Calculated properties

* NbO10Ta3 (space group Amm2): PBEsol lattice constant a 7.141 Å, lattice constant b 7.149 Å, lattice constant c 9.481 Å
* AlInSb2 (space group P-4m2), under -2.25% of biaxial strain in the (001) plane: PBEsol lattice constant a 4.372 Å, lattice constant c 6.494 Å
* Ru2TaV (space group P4/mmm): r2SCAN lattice constant a 2.944 Å, lattice constant c 6.738 Å, density 12.35 g/cm³, mean distance to the nearest neighbour 2.615 Å, shortest distance between two atoms 2.547 Å
* ClCrO (space group Pmmn): rev-vdW-DF2 lattice constant a 3.188 Å, lattice constant b 3.852 Å, lattice constant c 7.700 Å, density 3.634 g/cm³, mean distance to the nearest neighbour 2.090 Å, mean spacing of the layers 7.700 Å; vs observed: a = 3.179 Å (on the paper's own axes), density = 3.5 g/cm³
* CNNb2 (space group R-3m), niobium-site antimony, 1 in 14: LDA lattice constant a 3.127 Å, lattice constant c 15.37 Å, mean distance from the doped site to its 6 nearest neighbours 2.231 Å, change in volume per atom 1.761 %
* NbS (space group P-6m2), niobium-site tantalum, 12.5% Ta: r2SCAN lattice constant a 3.294 Å, lattice constant c 3.314 Å, mean distance from the doped site to its 6 nearest neighbours 2.515 Å, change in volume per atom -0.193 %
* HfZrS2Se2 (space group P3m1), Cl substituting for S (next to 3 Hf), under +1% of biaxial strain in the (0001) plane, 1 in 8: PBE+D3(BJ) lattice constant a 3.709 Å, lattice constant c 11.80 Å, mean distance from the doped site to its 3 nearest neighbours 2.675 Å, change in volume per atom 0.429 %
* zinc blende GaN, gallium-site lead, 1 in 27: PBE lattice constant a 4.583 Å, mean distance from the doped site to its 4 nearest neighbours 2.212 Å, change in volume per atom 2.326 %
* AsNi2Sb (space group P-6m2): PBEsol lattice constant a 3.762 Å, lattice constant c 5.022 Å, density 8.473 g/cm³, mean distance to the nearest neighbour 2.454 Å, shortest distance between two atoms 2.399 Å
* AuCrS2 (space group R-3m): PBE lattice constant a 3.553 Å, lattice constant c 21.35 Å; vs observed: a = 3.502, c = 21.531 Å (powder X-ray diffraction)
* CHf4N2 (space group I4/mmm), nitrogen-site boron, 1 in 10: r2SCAN lattice constant a 4.553 Å, lattice constant c 9.263 Å, mean distance from the doped site to its 6 nearest neighbours 2.319 Å, change in volume per atom 1.174 %
* cubic antiperovskite ClNa3O: r2SCAN lattice constant a 4.466 Å; vs observed: a = 4.496 Å (diffraction)
* GaSbTi (space group Fdd2): PBEsol lattice constant a 5.257 Å, lattice constant b 9.209 Å, lattice constant c 8.905 Å, density 7.375 g/cm³, mean distance to the nearest neighbour 2.734 Å, shortest distance between two atoms 2.722 Å
* IrSi (space group P213), iridium-site zinc, 1 in 16: PBEsol lattice constant a 4.742 Å, mean distance from the doped site to its 13 nearest neighbours 2.736 Å, change in volume per atom 0.845 %
* CdMgO4Zn2 (space group P3m1), zinc-site copper (site 1 of 2), 1 in 8: PBEsol lattice constant a 3.320 Å, lattice constant c 10.77 Å, mean distance from the doped site to its 4 nearest neighbours 1.992 Å, change in volume per atom -0.217 %
* Cu3Ge (space group P-6m2): PBEsol lattice constant a 2.688 Å, lattice constant c 8.169 Å
* Ge2NiTi, (110) thin film, about 10 Å thick (on the ordered crystal's own axes): PBE lattice constant a 5.201 Å, lattice constant b 7.085 Å, mean distance to the nearest neighbour 2.446 Å, height between the outermost atoms 8.022 Å
* rutile F2Zn (space group P42/mnm): r2SCAN lattice constant a 4.705 Å, lattice constant c 3.126 Å; vs observed: a = 4.72, c = 3.14 Å (rutile)
* Mo2SSe3 (space group P-6m2), selenium-site iodine (site 1 of 3), 16.7% I: PBE+D3(BJ) lattice constant a 3.263 Å, lattice constant c 25.72 Å, mean distance from the doped site to its 3 nearest neighbours 2.828 Å, change in volume per atom 3.519 %
* HfZrTi2O8 (space group Cmm2), Bi substituting for Hf, 1 in 4: r2SCAN lattice constant a 6.702 Å, lattice constant b 6.710 Å, lattice constant c 6.242 Å, mean distance from the doped site to its 6 nearest neighbours 2.190 Å, change in volume per atom 1.380 %
* TaMoS4 (space group P-6m2), As substituting for S (next to 3 Ta), under -1.2% of biaxial strain in the (0001) plane, 6.25% As: PBE+D3(BJ) lattice constant a 3.188 Å, lattice constant c 12.15 Å, mean distance from the doped site to its 3 nearest neighbours 2.654 Å, change in volume per atom 0.995 %
* L12 LaSn3: r2SCAN lattice constant a 4.802 Å; vs observed: a = 4.77 Å (L1_2)
* AsIn4N3 (space group Cm): PBEsol lattice constant a 13.79 Å, lattice constant b 3.676 Å, lattice constant c 6.461 Å, density 6.574 g/cm³, mean distance to the nearest neighbour 2.228 Å, β of the conventional cell 117.3 °
* Al2As3Ga (space group Imm2), arsenic-site phosphorus (next to 2 Al and 2 Ga), 1 in 15: PBEsol lattice constant a 4.002 Å, lattice constant b 12.01 Å, lattice constant c 5.659 Å, mean distance from the doped site to its 4 nearest neighbours 2.384 Å, change in volume per atom -0.801 %